- Ni2NCl [P3m1]: MS2 calculated E_gap 0.00 eV
- W3MoSe8 [P-6m2]: rev-vdW-DF2 harmonic mean of the directional hole effective masses 0.952 m_e
- NiPt2Co [Pmmm], -1.5% biaxial strain parallel to (001): SevenNet-l3i5 (machine-learned potential) ΔE vs. the undeformed cell 7.657 meV per atom, average of the two in-plane principal stresses (tension taken as positive) -6.132 GPa
- MoTiLi2O6 [R-3]: SevenNet-l3i5 (machine-learned potential) G_Hill 76.41 GPa, Hill-averaged Young's modulus 193.6 GPa, C11 244.3 GPa, C12 73.56 GPa, C13 97.09 GPa, C33 220.5 GPa
- ordered HgS0.5Te0.5 [P4/nmm], pressurized to 3 GPa: DFT-PBEsol density of electronic states g(E) within roughly 0.2 eV on either side of the Fermi level 0.462 states/eV per atom
- ZrHf2S6 [P-3m1], -2.25% biaxial strain parallel to (0001): HSE06@PBE calculated minimum vertical band gap 2.495 eV
- Co2Li9Sr [P6/mmm]: MACE-MPA-0 (machine-learned potential) average volume per atom 19.5 A^3/atom
- AlGa2NAs2 [Cm]: PET-OMat-S (machine-learned potential) formation enthalpy -0.35 eV per atom
- ordered AlAs0.625Sb0.375 [Cm]: DFT-PBE harmonic mean of the directional hole effective masses 0.205 m_e
- AlGaRb6O6 [Cm], -2.4% biaxial strain parallel to (001): HSE06@PBE calculated minimum vertical band gap 4.090 eV
- ordered In0.5Al0.5Sb [P3m1]: revPBE average volume per atom 34.2 A^3/atom
- body-centered cubic K: optB88-vdW C44 4.04 GPa, VRH Poisson's ratio 0.316; vs observed: C44 1.9 GPa, Poisson's ratio 0.35 (bcc)
- TiMo2ZrSi4 [Pmm2]: DFT (LDA) average volume per atom 15.2 A^3/atom
- ScFe2P2 [P4/nmm]: DFT-PBE largest local magnetic moment (spin contribution) 0.000 μ_B
- ordered W0.5Mo0.5Se2 [Pmmn], uniaxial strain ε = +1% along [010]: PBE+D3(BJ) ΔE vs. the undeformed cell 0.375 meV per atom, longitudinal stress in uniaxial tension (+) or compression (−) 0.592 GPa
- Lu2YLaO6 [P4/mmm]: DFT-PBEsol lowest zone-center optical phonon frequency (negative if imaginary) -256.8 cm-1